Simulation summary

1. Pb4(CO3)Cl6·H2O (P21/m): r2SCAN+rVV10 density 5.89 g/cm³, energy above competing phases -5 meV/atom, cohesive energy 4.02 eV/atom; vs measured: density 5.77 g/cm³ (barstowite, X-ray cell)
2. Li2NiO2 (P-3m1): r2SCANh volume 8.2 Å³/atom; vs measured: Li2NiO2 (Immm): volume 9.39 Å³/atom (diffraction)
3. Hf4N3 (R3m): r2SCAN+rVV10 density 13.65 g/cm³, energy above competing phases 53 meV/atom, cohesive energy 7.60 eV/atom, states at Fermi level 0.37 per eV per atom
4. Cu6Ge (R-3m): r²SCAN calculated band gap 0.00 eV
5. Cu7Ag3 (P4/mmm): r²SCAN volume 13.2 Å³/atom
6. Ca3SbBO3 (P63/mmc): r²SCAN electronic permittivity 4.99, lowest optical vibration at Γ 75 cm⁻¹, highest vibration at Γ, with the longitudinal shift 1313 cm⁻¹
7. Ba2TiO4 (P21/c): r²SCAN depth of the self-trapped electron's level 2.01 eV, electron self-trapping energy 0.67 eV, depth of the level of an electron self-trapped on Ti 2.01 eV
8. CuRhSnS4 (Imma): HSE calculated least direct gap 1.72 eV, calculated band gap with spin-orbit coupling 1.69 eV, density 5.25 g/cm³, energy above competing phases -79 meV/atom
9. Rb2LiPO4 (Cmc21): r2SCAN+rVV10 depth of the self-trapped hole's level 2.06 eV, hole self-trapping energy 0.768 eV
10. NiIrF6 (R-3): r²SCAN bulk modulus 46 GPa
11. LiPb3 (I4/mmm): r²SCAN bulk modulus 39 GPa
12. Bi7Al16TaSe32 (I4): HSEsol (remark: the magnetic order is undecided) largest atomic moment 1.12 μB, magnetisation 0.02 T